DFT results

DFT-PBEsol gives Pb2CaFeO4 [Pmmm, No. 47] a density of electronic states g(E) within roughly 0.2 eV on either side of the Fermi level of 0.270 states/eV per atom, a spin polarisation in the vicinity of the Fermi level of -54.13 % and a largest single-site spin moment (m_max) of 2.912 μ_B.

optB86b-vdW predicts that NiFe [Fmmm, No. 69] has a density of electronic states g(E) within roughly 0.2 eV on either side of the Fermi level of 0.915 states/eV per atom, a spin polarisation in the vicinity of the Fermi level of -47.53 % and a largest single-site spin moment (m_max) of 2.555 μ_B. When NiFe (alloy, Fm-3m) is measured, the ordered moment is 2.6 μB (for Fe, neutron diffuse scattering).

DFT-PBEsol predicts that TaMoSe2Te2 [P-6m2, No. 187] has a density of electronic states g(E) within roughly 0.2 eV on either side of the Fermi level of 0.843 states/eV per atom.

vdW-DF-cx gives Se [Pmma, No. 51] (remark: doubtful: it relaxed to a cell whose proportions differ from the given one's by over 8%) a density of electronic states g(E) within roughly 0.2 eV on either side of the Fermi level of 0.469 states/eV per atom and a mean Fermi speed of 12.67 10⁵ m/s.

DFT (r2SCAN) gives NbZrCN [R3m, No. 160] (at the lattice parameters of HfZrCN) a density of electronic states g(E) within roughly 0.2 eV on either side of the Fermi level of 0.347 states/eV per atom and a mean Fermi speed of 6.361 10⁵ m/s.

DFT-PBE gives a 2D form of Hf2SSe2Te (biaxial in-plane strain ε = -1.6%) a density of electronic states g(E) within roughly 0.2 eV on either side of the Fermi level of 0.148 states/eV per atom.

DFT (LDA) predicts that ScIn2P2As [P-6m2, No. 187] (external pressure of 4.5 GPa) has a density of electronic states g(E) within roughly 0.2 eV on either side of the Fermi level of 0.262 states/eV per atom.

DFT-PBE predicts that ErZn5 [P6/mmm] (remark: doubtful) has a density of electronic states g(E) within roughly 0.2 eV on either side of the Fermi level of 1.205 states/eV per atom.

DFT-PBE gives Ti3MoCo2 [Fmm2] a density of electronic states g(E) within roughly 0.2 eV on either side of the Fermi level of 1.298 states/eV per atom.

optB88-vdW gives HfMoN2 [P-6m2, No. 187] (+0.5% equibiaxial strain in (11-20)) a density of electronic states g(E) within roughly 0.2 eV on either side of the Fermi level of 0.652 states/eV per atom, a strain energy per atom of 0.937 meV atom⁻¹ and an avg. in-plane stress (+ = tension) of 2.589 GPa.

RPBE gives Ni2GeSi [P21/m] (-1.6% biaxial strain in the (100) plane) a density of electronic states g(E) within roughly 0.2 eV on either side of the Fermi level of 0.319 states/eV per atom and an avg. in-plane stress (+ = tension) of -2.390 GPa.

DFT (r2SCAN) predicts that TaSi2CGe2 [P3m1] has a density of electronic states g(E) within roughly 0.2 eV on either side of the Fermi level of 0.454 states/eV per atom.